DFT results

According to r²SCAN, In4P3Te (space group Pm-3m) has a ρ of 6.116 g/cm^3, a mean NN distance of 2.847 Å, an a of 5.694 Å, a mean nearest-neighbour (NN) distance of tellurium for a coordination number of 6 of 2.847 Å and a mean nearest-neighbour (NN) distance of phosphorus for a coordination number of 6 of 2.847 Å.

At the rMGGAC level, Tl2MgSiS4 (space group I-42m) shows a hole effective mass (harmonic mean over directions) of 0.702 m₀.

According to PBEsol+U, SrSnF6 (space group R-3m) has a cell volume per atom of 13.8 Å3/atom.

According to TASK, SrBaSi (strontium barium silicide) (space group P42/mmc) has a computed min. direct gap of 0.481 eV.

According to GGA-PBEsol, GaAl4N2As3 (space group R3m) (biaxially strained by +1.5% in the (0001) plane, cell otherwise fixed) (remark: without LO-TO splitting) has a highest optical phonon frequency at Γ of 680 cm⁻¹.

At the HSE12s level, B2PSb (space group C2/m) shows a cell volume per atom of 12.6 Å3/atom.

At the GGA-PBEsol level, Ba2CrTeO6 (space group Fm-3m) shows a total magnetic moment per atom of 0.21 μ_B/atom.

According to revTPSS, intermetallic Hf2MnRu (space group Fm-3m) has an electronic density of states near the Fermi level (within about 0.2 eV) of 0.778 states/eV per atom, a mean magnitude of the group velocity on the Fermi surface of 3.933 10⁵ m/s, a spin polarization near the Fermi level of -44.63 % and a maximum local spin moment of 0.413 Bohr magnetons.

According to r²SCAN, LaBi2O4Br (space group P4/mmm) (remark: without LO-TO splitting) has a highest optical phonon frequency at Γ of 511 cm⁻¹.

At the vdW-DF-C09 level, SrK2O2 (space group C2/m) (remark: doubtful: it relaxed to a cell whose proportions differ from the given one's by over 8%) shows a cell volume per atom of 20.5 Å3/atom.

At the MACE-MPA-0 (machine-learned potential) level, Sr3Al2Se6 (strontium aluminum selenide) (space group I4/mmm) shows a shear modulus (VRH average) of 15.41 GPa, a Young's modulus (Voigt–Reuss–Hill average) of 41.70 GPa, a second-order elastic constant C11 of 61.32 GPa, a second-order elastic constant C12 of 50.24 GPa, a second-order elastic constant C13 of 27.06 GPa and a second-order elastic constant C33 of 93.77 GPa.

At the r²SCAN level, MgLaNO (space group Pmc21) shows a lowest zone-centre optic mode frequency (negative when imaginary) of 87.98 cm⁻¹, a relative permittivity ε_r (electronic contribution, averaged over directions) of 5.141 and a static refractive index n(0) averaged over directions of 2.267.

According to SCAN0, LiNbO3-type zinc metagermanate has a computed min. direct gap of 4.762 eV.

According to PBEsol+D3(BJ), intermetallic BaMgIn3 (space group I-4m2) has an electronic density of states near the Fermi level (within about 0.2 eV) of 0.308 states/eV per atom.

According to PET-OMat-S (machine-learned potential), SrCaSc4O8 (strontium calcium scandium oxide) (space group F-43m) (+2.25% equibiaxial strain in (110)) (remark: without LO-TO splitting) has a highest optical phonon frequency at Γ of 599 cm⁻¹.

At the HSE level, Ca3GeO (space group Imma) (+1.5% equibiaxial strain in (001)) shows an a of 6.766 Å, a b lattice parameter of 9.571 Å, a cell length c of 6.645 Å, a ρ of 3.224 g/cm^3, a mean NN distance of 2.530 Å and a shortest center-to-vertex distance in the O coordination polyhedron of 2.377 Å. Measurements on Ca3GeO (Imma) find a = 6.676, b = 9.441, c = 6.676 Å (single crystal, 100 K, single-crystal XRD, on the paper's own axes).

At the AM05 level, V5NbC2N4 (space group Amm2) (in the Ta5NbC2N4 lattice) shows an electronic density of states near the Fermi level (within about 0.4 eV) of 0.429 states/eV per atom.

At the PET-OMat-S (machine-learned potential) level, Al2S2Se (space group I41md) shows a shear modulus (VRH average) of 19.75 GPa, a Young's modulus (Voigt–Reuss–Hill average) of 48.00 GPa, a second-order elastic constant C11 of 65.00 GPa, a second-order elastic constant C12 of 12.94 GPa, a second-order elastic constant C13 of 13.14 GPa and a second-order elastic constant C33 of 47.10 GPa.

At the r2SCANh level, BaGaAlSe4 (space group P4/nbm) (-0.75% biaxial strain in the (001) plane) shows a computed min. direct gap of 3.212 eV.

At the r2SCAN+rVV10 level, MgSn3O4 (space group Amm2) (remark: without LO-TO splitting) shows a highest optical phonon frequency at Γ of 582 cm⁻¹.

At the PET-OMat-S (machine-learned potential) level, intermetallic NiPd3In2 (space group P-3m1) shows a formation energy of -0.34 eV/atom.

At the r²SCAN level, Sr2CdSb2 (strontium cadmium antimonide) (space group Cmc21) (-0.5% uniaxial deformation along [001]) shows a computed min. direct gap of 1.064 eV.

At the DFT-LDA level, intermetallic CrAl (space group Pm-3m) (remark: not the ground state; without LO-TO splitting) shows a highest optical phonon frequency at Γ of 339 cm⁻¹.

At the GGA-PBEsol level, intermetallic Ba2SrCaCd (space group P4/mmm) shows a formation energy of 0.02 eV/atom.

According to PET-OMat-S (machine-learned potential), Mg2CdHgZn2Te6 (space group P2) (+2.4% biaxial strain in the (001) plane, other dimensions held) (remark: without LO-TO splitting) has a highest optical phonon frequency at Γ of 235 cm⁻¹.

At the r2SCAN+D3(BJ) level, intermetallic Pt5Al (space group P-62m) shows an electronic density of states near the Fermi level (within about 0.2 eV) of 0.865 states/eV per atom.

At the mBEEF level, TiV3C2 (titanium vanadium carbide) (space group P3m1) shows an electronic density of states near the Fermi level (within about 0.2 eV) of 0.666 states/eV per atom.

According to r²SCAN, aurous chloride (space group I41/amd) has a computed band-gap energy of 2.15 eV.

At the PET-MAD-S 1.6 (machine-learned potential) level, zinc-blende cadmium(II) telluride shows a cell volume per atom of 35.2 Å3/atom. Experiment gives CdTe (F-43m) a volume of 34.01 Å³/atom (diffraction).

According to PET-OMAD-S (machine-learned potential), ε-FeSi-type nickel monosilicide has a polycrystalline longitudinal elastic wave velocity v_l of 6.051 km/s, a speed of sound (shear waves, polycrystal) of 2.507 km/s and a Debye temperature from elastic constants of 377.9 K. Experimentally, NiSi (Pnma) has a Debye temperature of 497 K (single crystal, calorimetric, T^3 term of the low-temperature specific heat).

At the r2SCAN+D3(BJ) level, niobium(IV) sulfide (space group P63/mmc) shows a lowest zone-centre optic mode frequency (negative when imaginary) of 25.32 cm⁻¹.

According to GGA-PBEsol, SnHfO3 (tin hafnium oxide) (space group R3m) has a formation energy of -2.56 eV/atom.